DFT results

crystal  symmetry  system  functional  remark  result  experimental value
C2N2Se  Cmce, No. 64  -  r2SCAN+D4  -  calculated band gap 3.99 eV  -
CaMgTa4O10  Amm2, No. 38  -  r2SCAN  -  calculated band gap 0.29 eV  -
AgCuTeO4  I-4, No. 82  -  rVV10  -  E_f -0.59 eV atom⁻¹  -
Ga2GeO5  Cmcm, No. 63  -  HSE06  -  calculated minimum direct band gap 4.702 eV; median optical transition energy E_med 12.15 eV  -
skippenite (Bi2Se2Te)  R-3m  +4.5% biaxial strain in the (11-20) plane  r2SCAN  -  calculated band gap 1.00 eV  unstrained Bi2Se2Te (alloy, R-3m): band gap = 0.25 eV (ARPES at 10-80 K)
Zn5SeTe4  I-4, No. 82  -  r2SCAN  -  conduction-band effective mass 0.11 m0  -
Ti2PSb  P6_3/mmc, No. 194  -  PET-OMat-S (machine-learned potential)  -  atomic volume 18.1 Å3/atom  -
Au3In2  P-3m1, No. 164  -  PBEsol  -  atomic volume 20.7 Å3/atom  -
ZnVO3  C2/c, No. 15  magnetic ordering: ferromagnetic  PBEsol  -  atomic volume 10.6 Å3/atom  -
Mo2Ir3Co3  Pm, No. 6  +1.5% [100] uniaxial strain  BEEF-vdW  -  magnetization M 0.26 μB/atom  -
HgMgSeTe  R3m, No. 160  -  vdW-DF-cx  without LO-TO splitting  maximum zone-center phonon frequency (no LO-TO splitting) 289 cm⁻¹  -
Nb3Ru4In  R-3m, No. 166  -0.75% equibiaxial strain in (0001)  MACE-MPA-0 (machine-learned potential)  -  strain energy Es 1.822 meV/atom; average in-plane normal stress (+ tensile, − compressive) -2.434 GPa  -
YPdAu4  Cmcm, No. 63  -  r2SCAN  -  electronic DOS in a window of about ±0.4 eV centered on the Fermi energy 0.319 states/eV per atom; structural energy difference relative to the R3m form 11.65 meV/atom  -
elpasolite Cs2NaTbCl6  -  -  r2SCAN  -  magnetization M 0.60 μB/atom  -
CdZn4Se5  I-4m2  on the lattice of PbZn4Se5  PBEsol  -  hole eff. mass (directional harmonic avg.) 0.168 m0  -
Na4CuBr5  R3m  -  HSE06  -  calculated minimum direct band gap 2.943 eV  -
MnPdNi  C2/m, No. 12  under 2.5 GPa  SevenNet-l3i5 (machine-learned potential)  doubtful: it relaxed to a cell whose proportions differ from the given one's by over 8%  atomic volume 12.8 Å3/atom  -
SrAgAl3Ga3  P4mm, No. 99  -1.5% equibiaxial strain in (100)  PET-OMAD-S (machine-learned potential)  -  strain energy Es 3.207 meV/atom; average in-plane normal stress (+ tensile, − compressive) -1.756 GPa  -
KLiZnS2  I-4m2, No. 119  -  PBEsol0  -  calculated band gap 4.34 eV  -
Au3AsS4  I-42m  -  LAK  doubtful: it includes the strain energy of another functional's geometry  E_f 0.04 eV atom⁻¹  -
NbW3Se6Te2  P-6m2, No. 187  -  LDA  doubtful: the average over energy may be far from the value at the Fermi level itself, and can even change the other way  electronic DOS in a window of about ±0.4 eV centered on the Fermi energy 0.262 states/eV per atom  -
CoB (cobalt monoboride)  P-6m2, No. 187  -  LDA  -  atomic volume 7.9 Å3/atom  CoB (Pnma): volume = 7.86 Å³/atom (diffraction)
Ag8CuBi3  P3m1, No. 156  -  HISS  -  atomic volume 21.2 Å3/atom  -
BeHgZn8Se6Te4  C2, No. 5  -  r2SCAN  -  E_f -0.65 eV atom⁻¹  -
B2AsSb  R3m, No. 160  -  DD-r2SCANH  -  calculated band gap 1.25 eV  -
YPt2B2C (yttrium platinum borocarbide)  I4/mmm, No. 139  +1% [001] uniaxial strain  r2SCAN  -  atomic volume 12.9 Å3/atom  -
Co3Mo2Al  P4/mmm, No. 123  -  LDA  -  electronic DOS in a window of about ±0.2 eV centered on the Fermi energy 0.516 states/eV per atom  -
C14H14I6Sn  Cc  at 3 GPa  HSE06  -  calculated band gap 1.01 eV  -
Mo2Ni  I4/mcm, No. 140  +1.6% equibiaxial strain in (001)  r2SCAN  -  electronic DOS in a window of about ±0.2 eV centered on the Fermi energy 1.012 states/eV per atom; strain energy Es 9.252 meV/atom; average in-plane normal stress (+ tensile, − compressive) 6.656 GPa  -
YInCu2O2Se2  P4mm, No. 99  -  HSE06  -  electronic DOS in a window of about ±0.2 eV centered on the Fermi energy 0.101 states/eV per atom  -
Ta2AgO6  P-1  -  LDA+U  doubtful: a missing or small moment may come from starting with too little spin, or none  electronic DOS in a window of about ±0.2 eV centered on the Fermi energy 0.292 states/eV per atom  -
GdKSe2  R-3m, No. 166  -  PBEsol  -  shear modulus (VRH average) 23.65 GPa; VRH Young's modulus 58.71 GPa; elastic stiffness c11 76.31 GPa; elastic stiffness c12 20.60 GPa; elastic stiffness c13 22.06 GPa; elastic stiffness c33 59.68 GPa  -